At the HSE level, CN₃VW₃ (Amm2) (constrained to the NbW₃CN₃ lattice) shows a theoretical electronic band gap of 0.00 eV. Measurements on CsI3 (Pnma) find a band gap of 1.79 eV (single crystal). According to HSE, CsI₃ (cesium triiodide) (R3̄m) has a theoretical electronic band gap of 2.66 eV. According to r²SCAN+D3(BJ)-ATM+SOC, Ag₃Sc₂ (I4/mmm) has a theoretical electronic band gap of 0.00 eV. According to r²SCAN, AlSe₄Ta (P2/c) has a theoretical electronic band gap of 0.00 eV. According to HSE, GeIrMgSc (F4̄3m) has a theoretical electronic band gap of 0.86 eV. At the DD-RSH-CAM level, ordered InSbS₁.₅Se₁.₅ (R3m) (constrained to the Bi₂Sb₂S₃Se₃ lattice) shows a theoretical electronic band gap of 1.25 eV. In experiments on PbHfO3 (perovskite, Pbam), the band gap is 3.4 eV (optical measurement). According to HSE, PbHfO₃ (lead hafnate) (Cm) has a theoretical electronic band gap of 3.64 eV. According to GW (G₀W₀@r²SCAN), InAlS2 (Cm) has a theoretical electronic band gap of 1.79 eV.